When alpha-WSnO₄ (+0.75% biaxial strain in the (100) plane) is calculated with PET-OMAD-S (machine-learned potential), the volume is 13.7 Å³/atom. When unstrained WSnO4 (Pnna) is measured, the volume is 13.65 Å³/atom (diffraction). We ran r2SCAN on Heusler FeCo2Ge (Fm-3m) and found that its volume is 11.6 Å³/atom.